Formula  Functional  Volume [Å³ per atom]  measured
TiN  DFT (LDA)  9.1  volume 9.51 Å³/atom (diffraction)